Measurements on undoped AgCd2GaS4 (Pmn21) find a band gap of 2.28 eV (single crystal, 297 K, optical absorption edge). Calculations on aluminum incorporated on the cadmium sublattice in tetragonal AgCd2GaS4 in I-42m (1 in every 8 substituted) with HSE06 yield a computed largest energy gap near the Fermi level of 2.027 eV and a computed occupied-unoccupied gap of 0.000 eV.